DFT results

| compound | space group | system | functional | calculated E_gap [eV] | experiment |
|---|---|---|---|---|---|
| ordered Mg₀.₅Zn₀.₅Se | R3m | (11-20) surface, t_film = 4.1 Å | PBE0@PBE | 4.4 | - |
| gallium-I | - | (0 1 0) surface, t_film = 15.5 Å | optB86b-vdW | 0.0 | bulk Ga (Cmce): band gap 0 eV (a metal, no gap) |
| baddeleyite (zirconia) | - | - | HSE06@PBE | 5.6 | band gap 5.5 eV |
| germanium disulfide | P4₂/nmc | two-dimensional (2D) nanosheet, 1 monolayer | HSE06@PBE | 2.5 | bulk GeS2 (phase not stated): band gap 3.4 eV |
| CrMnTe₂ | R3m | (11-20) surface, t_film = 8.9 Å | PBE | 0.0 | - |
| ordered Hf₀.₂Zr₀.₈N | Immm | (0 1 0) surface, t_film = 6.8 Å | PBEsol | 0.0 | - |
| CsI | - | (001) film, about 12 Å thick, with Rb for the outermost Cs | rSCAN | 4.2 | - |
| diamond cubic Si | Fd-3m | - | GW (G0W0@PBE) | 1.0 | band gap 1.12 eV (adamantine, 300 K) |
| GaAlAs2 | P3m1 | (11-20) surface, 4.0 Å film | HSE06 | 2.6 | - |
| Ga₂AlAs₃ | Imm2 | (1 0 0) surface, t_film = 6.0 Å | HSE06@PBE | 0.9 | - |
| MnP-type nickel germanide | - | (1 0 0) surface, t_film = 8.1 Å | PBE | 0.0 | - |
| rock-salt CsCl | Fm-3m | (001) surface, 10.6 Å film | PBE | 4.6 | bulk CsCl (Pm-3m): band gap 8.3 eV |